With DFT-PBEsol, we obtain for KV2Br6 (P-31m) (spins alternating (11-20) planes) a largest on-site spin moment of 2.145 μB and a ΔE with respect to the FM-initialized state of 20.64 meV per V atom.
Calculations on Mg3N2 (P-3m1) with DFT-HSE06 yield a computed band gap of 2.83 eV. Experiment gives Mg3N2 (Ia-3) a band gap of 2.8 eV.
With DFT-PBEsol, we obtain for RuRhP (F-43m, no. 216) a cell volume per atom of 13.9 A^3/atom.
With DFT-PBEsol, we obtain for La$_2$SbTe (Fd-3m, no. 227) a cell volume per atom of 33.2 A^3/atom.
With DFT-HSE06, we obtain for V$_4$C$_2$SnPb (P-6m2, no. 187) a computed band gap of 0.00 eV.
Calculations on K$_2$HfCu$_2$S$_4$ (C2/m, no. 12) with DFT-r2SCAN (remark: doubtful: the gap is so narrow that the bands may be inverted) yield a directionally averaged hole effective mass (harmonic mean) of 0.765 mₑ.
Calculations on CoWAs$_2$ (P6$_3$/mmc, no. 194) with MACE-MPA-0 (machine-learned potential) yield a cell volume per atom of 15.0 A^3/atom.
With DFT-r2SCAN, we obtain for Sr$_6$ZnGa (Cmmm, no. 65) a heat of formation of -0.16 eV per atom.
With DFT (LDA), we obtain for TaSn$_2$Pt$_2$Te$_{10}$ (C2/m, no. 12) a DOS within ~0.4 eV of E$_F$ of 0.509 states/eV per atom.
With MACE-MPA-0 (machine-learned potential), we obtain for Pt4Pd4Ga (I4/mmm) (on the lattice of Pt4Ni4Ga) an elastic constant C$_{44}$ of 162.5 GPa, a Poisson's ratio (Hill) of 0.381, a polycrystalline P-wave velocity of 5.574 km/s, a polycrystalline shear wave velocity of 2.446 km/s and an elastic Debye temperature θ$_D$ of 345.9 K.
With PET-OMAD-S (machine-learned potential), we obtain for Ga5Al2As4Sb3 (R3m) a cell volume per atom of 25.3 A^3/atom.
Calculations on TiCl$_2$ (Fmm2, no. 42) with PBEsol+DMFT yield a computed band gap of 0.56 eV.
With rev-vdW-DF2, we obtain for SnS$_2$ (R-3m, no. 166) (at p = 3 GPa) an electron effective mass of 0.35 mₑ.
Calculations on COSe (R3m) (+3% biaxial strain in the (10-10) plane) with SevenNet-l3i5+D3(BJ) (machine-learned potential) (remark: without LO-TO splitting) yield an ω$_{max}$(Γ) of 2058 cm⁻¹.
Calculations on V$_2$AlO$_6$ (C2/m, no. 12) (in the unit cell of V$_2$InO$_6$) with PBEsol+DMFT yield a max. long-lived d moment (PM state) of 0.433 μB, a max. d-shell μ$_{inst}$ of 1.506 μB and a quasiparticle mass renormalization of 1.679.
With DFT-HSE06, we obtain for BaSnV$_2$O$_8$ (P-3m1, no. 164) a computed band gap of 4.84 eV.
With r2SCAN-L, we obtain for ZrCu$_4$Zn (F-43m, no. 216) a DOS within ~0.2 eV of E$_F$ of 0.284 states/eV per atom.
Calculations on CrNb$_9$ (P4/mmm, no. 123) with DFT-PBEsol yield a cell volume per atom of 16.8 A^3/atom.
Calculations on Sc$_2$Si$_4$O$_{11}$ (P-1, no. 2) (at p = 3 GPa) with MGGAC yield an electron effective mass of 1.59 mₑ.
Calculations on NiAg$_2$ (C2/m, no. 12) (at p = 16 GPa) with DFT-HSE06 (remark: doubtful: the cell isn't fully relaxed) yield a magnetic moment per atom of 0.30 μB/atom.
Calculations on SnSSe (P6$_3$mc, no. 186) (under biaxial strain of +3% in the (0001) plane, other dimensions fixed) with DFT-HSE06 yield a computed band gap of 1.38 eV. When SnSSe (alloy, P-3m1) is measured, the band gap is 1.59 eV (nanostructure, diffuse reflectance).
With LDA+U+SOC, we obtain for BaCeMn$_2$O$_6$ (P4/mmm, no. 123) a DOS within ~0.2 eV of E$_F$ of 1.211 states/eV per atom, a largest on-site spin moment of 2.862 μB and a largest absolute orbital contribution to an atom's magnetic moment of 0.570 μB.
With PET-MAD-S 1.6 (machine-learned potential), we obtain for Ag$_3$AsO$_4$ (P-43n, no. 218) (-1% equibiaxial strain in (001)) an E$_{strain}$ of 0.690 meV atom⁻¹ and a mean in-plane normal stress in the tension-positive convention of -0.793 GPa.
Calculations on Mg$_4$Ag$_3$ (I4/mmm, no. 139) with PET-OMAD-S (machine-learned potential) yield a cell volume per atom of 18.3 A^3/atom.
Calculations on AlInTe$_3$ (R3m, no. 160) with HSE06+D3 (remark: doubtful: two programs disagree under rev-vdW-DF2) yield a computed band gap of 1.42 eV.
With rVV10, we obtain for C6H2B2Cl2O4 (P-1) a heat of formation of -0.87 eV per atom.
With DFT-r2SCAN, we obtain for TaAu$_2$ (Cmmm, no. 65) a cell volume per atom of 17.6 A^3/atom.
With DFT-PBEsol, we obtain for CsCrSb2S7 (C2) (spins parallel) a cell volume per atom of 29.4 A^3/atom.
With r2SCAN-L, we obtain for Sc$_3$IrZn$_2$ (P4/mmm, no. 123) a cell volume per atom of 17.9 A^3/atom.
Calculations on Ta2Ir (I4/mmm) with DFT (LDA) yield a DOS within ~0.2 eV of E$_F$ of 0.978 states/eV per atom and an average band velocity magnitude at E$_F$ of 3.607 10⁵ m/s.
With DFT (LDA), we obtain for InTe2 (P-3m1) a DOS within ~0.2 eV of E$_F$ of 0.516 states/eV per atom and an average band velocity magnitude at E$_F$ of 8.546 10⁵ m/s.
With DFT-PBEsol, we obtain for PtPd$_2$Ni$_4$ (R3m, no. 160) (ferromagnetically ordered) a computed band gap of 0.00 eV.